First-principles data

crystal & space group & case & functional & remark & result & measured \\
\hline
HfZrO4 & P-4m2 & - & DFT (PBE) & - & atomic volume 11.4 A^3/atom & - \\
cubic SiSn & Pm-3m, no. 221 & - & r²SCAN+rVV10 & - & ΔE_f 0.62 eV atom⁻¹ & - \\
trigonal Pb2HgS3 & P3m1, no. 156 & - & DFT (PBE) & - & electron band mass 0.14 m_0 & - \\
tetragonal W7Mo & P-4m2, no. 115 & uniaxially strained by -2% along [110] & DFT (PBEsol) & - & atomic volume 15.8 A^3/atom & - \\
monoclinic PtPdGeSi & Pm, no. 6 & (010) biaxial strain, ε = +1% & PET-OMAD-S (machine-learned potential) & - & atomic volume 15.4 A^3/atom & - \\
monoclinic Pb2SnTiO6 & Pm, no. 6 & - & PBEsol+U & - & electron band mass 0.44 m_0 & - \\
alpha-GaN & - & lattice parameters set to AlN values & DFT (PBE) & - & compression modulus 258 GPa & unstrained GaN (hexagonal, P63mc): bulk modulus 188 GPa \\
SnGeSi4N8 & R3m & - & PET-MAD-S 1.6 (machine-learned potential) & - & C44 194.2 GPa & - \\
tetragonal Ba2SrSn3O9 & P4/mmm, no. 123 & lattice parameters set to Ba2SrTi3O9 values & DFT (PBEsol) & - & electron band mass 0.25 m_0 & - \\
tetragonal Pb2SnZr3O9 & P4/mmm, no. 123 & - & MACE-MPA-0 (machine-learned potential) & without LO-TO splitting & highest Γ-point phonon frequency 746 cm^-1 & - \\
monoclinic InGa3As2Sb2 & Pm, no. 6 & (001) biaxial strain, ε = -2% & CHGNet 0.3.0+D3(BJ) (machine-learned potential) & - & atomic volume 26.5 A^3/atom & - \\
γ-Si3N4 & - & - & revPBE & doubtful: it includes the strain energy of another functional's geometry & energy relative to the P63/m phase 163.4 meV per atom & - \\
trigonal Ga2BAl3N6 & P31m, no. 157 & (0001) biaxial strain, ε = +2% & DFT (PBEsol) & - & a 5.382 angstrom; lattice parameter c 4.849 angstrom; theoretical density 4.303 g/cc; mean NN distance 1.787 angstrom; minimum first-shell distance around Ga 1.954 angstrom; distance from gallium to the furthest atom in its first coordination sphere 2.008 angstrom & - \\
ScYO3 & P3m1 & - & r2SCAN meta-GGA & - & atomic volume 12.4 A^3/atom & - \\
cubic NbN & Fm-3m, no. 225 & - & PW91 & - & atomic volume 10.8 A^3/atom & volume 10.52 Å³/atom (diffraction) \\
rhombohedral In2GaAlO6 & R3, no. 146 & uniaxially strained by +0.75% along [0001] & DFT (PBE) & - & electron band mass 0.21 m_0 & - \\